r2SCAN run on Y2Ir2Cu (space group Immm), -1.5% uniaxial strain along [010] finished: a-axis length = 4.226 Å, b-axis length = 5.590 Å, length of lattice vector c = 8.225 Å, volumetric mass density = 10.70 g cm⁻³, mean nearest-neighbour distance = 2.691 Å, shortest Y–neighbor distance in the first coordination shell = 2.856 Å
BEEF-vdW run on InAl2AsSb2 (space group P3m1) finished: shear modulus (VRH average) = 25.52 GPa, isotropic Young's modulus in the Voigt–Reuss–Hill (VRH) scheme = 64.69 GPa, C11 = 82.77 GPa, C12 = 29.86 GPa, C13 = 24.52 GPa, C33 = 94.25 GPa
BEEF-vdW run on trigonal AuLaSb (space group P3m1, trigonal) finished: volume per atom = 27.9 Å³/atom; vs measured: AuLaSb (P63/mmc): volume = 26.13 Å³/atom (295 K, diffraction)
HSE06 run on orthorhombic ordered In₀.₂₅Ga₀.₅Al₀.₂₅As (space group Amm2, orthorhombic), uniaxial strain ∥ [100]: -3%, transverse dimensions constant (remark: without LO-TO splitting) finished: top zone-centre optical mode = 370 cm-1
AM05 run on CrB-type ScSi finished: volume per atom = 17.6 Å³/atom
r2SCAN run on scheelite SrWO4 (space group I41/a), +1.6% uniaxial strain along [110], other dimensions held finished: lowest optical phonon frequency at Γ (imaginary shown as negative) = 76.59 cm-1, average high-frequency dielectric constant = 3.309, long-wavelength refractive index n∞ averaged over polarisation directions = 1.819; vs measured: unstrained SrWO4 (I41/a): refractive index = 1.8618 (at 589 nm, in the basal plane)
PET-OMAD-S (machine-learned potential) run on tetragonal AlAs (space group P4₂/mnm, tetragonal) finished: volume per atom = 24.0 Å³/atom; vs measured: AlAs (F-43m): volume = 22.67 Å³/atom (diffraction)
PET-OMat-S (machine-learned potential) run on Zr2CS MAX phase (space group P63/mmc), +3% biaxial strain in the (10-10) plane finished: volume per atom = 16.2 Å³/atom; vs measured: unstrained Zr2CS (P63/mmc): volume = 15.12 Å³/atom (diffraction)
OFR2 run on cubic WZr (space group Fd3̄m, cubic) finished: mean density of states in a window of roughly ±0.2 eV centred on EF = 1.157 states/eV per atom, avg. Fermi velocity vF = 5.139 10⁵ m/s
PBEsol run on orthorhombic SnIn₃AgAu (space group Pmm2, orthorhombic), at a pressure of 4.5 GPa finished: lowest optical phonon frequency at Γ (imaginary shown as negative) = 51.82 cm-1
PBEsol+SOC run on Nb2Mn3Si (space group R-3m) finished: magnetic moment per atom = 0.49 μB/atom
r2SCAN+rVV10 run on hexagonal Zr₂N₂Te (space group P6₃/mmc, hexagonal), -1% (0001) biaxial strain finished: volume per atom = 16.4 Å³/atom
evGW@r2SCAN run on tetragonal AsTaO₄ (space group I4₁/a, tetragonal) finished: calculated band gap = 3.11 eV
PBEsol run on cubic V₄NbHf (space group F4̄3m, cubic) finished: calculated band gap = 0.00 eV
PBEsol run on orthorhombic ZnHg₂SeTe₂ (space group Imm2, orthorhombic), uniaxial strain ∥ [100]: -3.6%, transverse dimensions constant finished: lowest optical phonon frequency at Γ (imaginary shown as negative) = 13.06 cm-1
HSE06 run on BeMn3Se4 (space group R3m) (remark: not the ground state) finished: volumetric mass density = 4.240 g cm⁻³, mean nearest-neighbour distance = 2.444 Å, a-axis length = 4.043 Å, length of lattice vector c = 40.65 Å, mean bond length between the Mn site and its 4 nearest neighbours = 2.546 Å